Simulation summary

trigonal HfVS₄ in No. 164 (biaxially strained by -2% in the (0001) plane) was studied in DFT-PBE, where its density of electronic states g(E) within roughly 0.4 eV on either side of the Fermi level equals 0.368 states/eV per atom, its near-EF spin polarization equals 61.44 % and its largest atomic spin magnetic moment equals 1.298 μ_B.

Mn2Ir5ZnP2 in Pbam was studied in DFT-PBE, where its mean atomic volume equals 14 A^3/atom.

In the lab, BaCl2 (Fm-3m) shows a volume of 32.95 Å³/atom (diffraction). Within PET-OMAD-S (machine-learned potential), hexagonal BaCl₂ in No. 189 is found to have a mean atomic volume of 28 A^3/atom.

TaNbCN in Pmm2 was studied in PET-OMat-S (machine-learned potential) (remark: without LO-TO splitting), where its highest optical phonon frequency at Γ equals 624 cm^-1.

Within AM05, orthorhombic NbTi₃Si₂Ge₂ in No. 47 (remark: doubtful: it includes the strain energy of another functional's geometry) is found to have a formation energy per atom of -0.5 eV per atom.

Within PET-MAD-S 1.6 (machine-learned potential), beta-quartz SiO₂ is found to have an energy difference ΔE with respect to the P3221 phase of 11.33 meV atom⁻¹.

Within CHGNet 0.3.0 (machine-learned potential), InGa2As3 in I-4m2 (+1.6% biaxial strain in the (001) plane, other dimensions held) is found to have a lowest q = 0 optical phonon frequency ν_opt (minus sign if imaginary) of 39.58 cm^-1.

tetragonal RuIrO₄ in No. 113 (biaxially strained by -3% in the (110) plane) was studied in DFT (r2SCAN), where its density of electronic states g(E) within roughly 0.4 eV on either side of the Fermi level equals 0.442 states/eV per atom, its strain energy per atom equals 47.50 meV atom⁻¹ and its mean in-plane stress σ∥ (positive = tensile) equals -24.97 GPa.

Within DFT (LDA), alpha-Ti₃AlC₂ ([112̄0] axis strained uniaxially by +2%) is found to have a density of electronic states g(E) within roughly 0.4 eV on either side of the Fermi level of 0.328 states/eV per atom.

tetragonal PbAl₂TiO₆ in No. 123 (external pressure of 10 GPa) was studied in hybrid DFT (HSE06), where its calculated energy band gap equals 1.2 eV.

monoclinic In₅Al₃P₇As in No. 8 (biaxially strained by +3% in the (001) plane) was studied in DFT-PBEsol, where its strain energy per atom equals 12.27 meV atom⁻¹ and its mean in-plane stress σ∥ (positive = tensile) equals 2.700 GPa.

Within DFT-PBE, Ge3NbO8 in P-4m2 (remark: doubtful: it includes the strain energy of another functional's geometry) is found to have a formation energy per atom of -1.7 eV per atom.

trigonal In₃GaN₄ in No. 156 (biaxially strained by -0.5% in the (0001) plane) was studied in DFT-PBE, where its calculated energy band gap equals 0.0 eV.

Within DFT (LDA), monoclinic GeSi₂N₄ in No. 11 (biaxially strained by +2% in the (001) plane) is found to have a distance from silicon to the furthest atom in its first coordination sphere of 1.766 angstrom and an out-of-plane strain normal to (001) of -1.539 %.

When TiAl3 (I4/mmm) is measured, the formation enthalpy is -145.6 kJ/mol (300 K). Within DFT-PBE, D022 TiAl₃ is found to have a formation energy per atom of -0.4 eV per atom.

Within rev-vdW-DF2, PbTiCl6 in R3 (+1% biaxial strain in the (0001) plane) is found to have a calculated minimum direct energy gap of 2.051 eV.